DFT results

Calculations on AgAlCdTe₃ (space group No. 8) (+1.6% biaxial strain in the (001) plane) with PBEsol yield a strain energy of 2.742 meV per atom and an average in-plane normal stress (+ tensile, − compressive) of 0.899 GPa. With HSE06, we obtain for AlAu₆Y₂ (space group No. 12) a D(E) averaged from about 0.2 eV below to about 0.2 eV above EF of 0.306 states/eV per atom. With PBEsol, we obtain for trizinc diantimonide (Zn₃Sb₂) (space group No. 164) an a-axis length of 4.162 Å, a cell parameter along the c axis of 7.160 Å, a theoretical density of 6.796 g/cm³ and a mean nearest-neighbour distance of 2.742 Å. Measurements on Zn3Sb2 (orthorhombic) find a density of 6.33 g/cm³. With evGW0@r2SCAN, we obtain for I₃NaZn (space group No. 12) a strong-absorption edge at α = 10 × 10⁴ cm⁻¹ of 4.989 eV, a reflectivity R(λ = 589 nm) of 10.70 %, a n at 589 nm of 1.972, a k (589 nm) of 0.000, a n at 193 nm of 2.468 and a k (193 nm) of 0.685. Calculations on PbTe₅Zn₄ (space group No. 166) with PBEsol yield a calculated bandgap of 0.00 eV. With PBEsol, we obtain for AuClI₂K₄ (space group No. 65) an atomic volume of 38.8 Å³ per atom. Calculations on Cl₂ILi (space group No. 194) (at 1 GPa) with PBEsol yield a directionally averaged hole effective mass (harmonic mean) of 0.789 m_e and a median optical transition energy of 5.652 eV. With DD-RSH-CAM, we obtain for 36H-carborundum (space group No. 156) (+6.75% shear strain between [0001] and [11-20]) a calculated bandgap of 2.42 eV. Experiment gives unstrained SiC (phase not stated) a band gap of 3.3 eV. Calculations on CuGaSTe (space group No. 9) (-2% biaxial strain in the (001) plane) with HSE06 yield a calculated minimum direct energy gap of 1.792 eV, a strain energy of 4.818 meV per atom and an average in-plane normal stress (+ tensile, − compressive) of -1.695 GPa. With r2SCAN, we obtain for Co₃CuNbTa (space group No. 160) (remark: doubtful: a missing or small moment may come from starting with too little spin, or none) a ΔHf of 0.03 eV/atom. Calculations on Fe2Co2Si (space group R-3m) (on the lattice of Fe2Co2Al) with HSE03 yield a net spin moment of 1.77 μB/atom. Calculations on CdMn₃O₄ (space group No. 47) with MACE-MPA-0 (machine-learned potential) (remark: not the ground state) yield a bulk elastic modulus of 162 GPa. Calculations on FeNiTiZn (space group No. 216) with PET-OMat-S (machine-learned potential) yield a Voigt–Reuss–Hill shear modulus of 75.77 GPa, a Hill Young's modulus EH of 196.9 GPa, an elastic modulus C11 of 229.9 GPa, an elastic modulus C12 of 130.4 GPa, an elastic modulus C44 of 100.5 GPa and a Hill-averaged Poisson ratio of 0.299. Calculations on Fe₂Ni₃Pd₂ (space group No. 12) (-0.8% biaxial strain in the (001) plane) with PBEsol yield a D(E) averaged from about 0.2 eV below to about 0.2 eV above EF of 0.956 states/eV per atom, a degree of spin polarisation around EF of -69.92 %, a highest spin moment of any atom of 2.801 μ_B, a strain energy of 1.430 meV per atom and an average in-plane normal stress (+ tensile, − compressive) of -2.308 GPa. With LDA, we obtain for NpPt (space group Cmcm) (+3% biaxial strain in the (001) plane, other dimensions held) a net spin moment of 1.95 μB/atom. Calculations on BaCrFeO₈P₂ (space group No. 146) with CHGNet 0.3.0 (machine-learned potential) (remark: without LO-TO splitting) yield a highest Γ-point phonon frequency of 1030 cm⁻¹. With PBEsol, we obtain for bismuth orthoniobate (BiNbO₄) (space group No. 141) a directionally averaged hole effective mass (harmonic mean) of 0.636 m_e, a Voigt–Reuss–Hill shear modulus of 33.90 GPa, a Hill Young's modulus EH of 93.08 GPa, an elastic modulus C11 of 206.0 GPa and an elastic modulus C12 of 56.39 GPa. With PBEsol, we obtain for Ag₃Na₃NiO₆Zn₂ (space group No. 157) an atomic volume of 13.1 Å³ per atom. Calculations on IrNi₃Si₄Zr₂ (space group No. 115) with HSE06 yield a calculated bandgap of 0.00 eV. With PBEsol, we obtain for CoCr₂O₆Sn (space group No. 146) a net spin moment of 0.30 μB/atom. With PBEsol, we obtain for Co₇Mo₂Nb₄ (space group No. 160) (+2.4% biaxial strain in the (0001) plane) a net spin moment of 0.14 μB/atom. With r2SCAN, we obtain for Fe3CoN4 (space group P-43m) (+1.5% biaxial strain in the (001) plane) an atomic volume of 9.4 Å³ per atom. With PBEsol, we obtain for stillwellite-type lead borophosphate an atomic volume of 11.9 Å³ per atom. When it is measured, the volume is 11.55 Å³/atom (diffraction). Calculations on ditantalum pentoxide (Ta₂O₅) (space group No. 65) (+3.6% shear strain between [001] and [100]) with r2SCAN+rVV10 yield a calculated minimum direct energy gap of 3.231 eV. Experiment gives unstrained Ta2O5 (Amm2) a band gap of 4.0 eV (powder, diffuse reflectance). With SevenNet-0 (machine-learned potential), we obtain for IrMg₃Ta₄ (space group No. 47) a ΔHf of 0.10 eV/atom. With MACE-MPA-0 (machine-learned potential), we obtain for LiMnOP (space group No. 51) an atomic volume of 14.8 Å³ per atom. Calculations on Au₆LuY (space group No. 25) (-0.75% uniaxial strain along [001]) with HSE06 yield an atomic volume of 19.5 Å³ per atom. Calculations on Y2PdMn3Ga4 (space group P-4m2) with r2SCAN yield a bulk elastic modulus of 86 GPa. Calculations on Hf4BN3 (space group Pm-3m) with revTPSS yield an atomic volume of 12.0 Å³ per atom. Calculations on F₆HgPt (space group No. 148) with PBEsol (remark: doubtful) yield a directionally averaged hole effective mass (harmonic mean) of 3.086 m_e. With SG4, we obtain for ordered Cd₀.₂Hg₀.₈Se₀.₄Te₀.₆ (space group No. 119) (remark: without LO-TO splitting) a highest Γ-point phonon frequency of 157 cm⁻¹. With PBEsol, we obtain for MnCo2Pt8 (space group C2/m) a net spin moment of 0.84 μB/atom.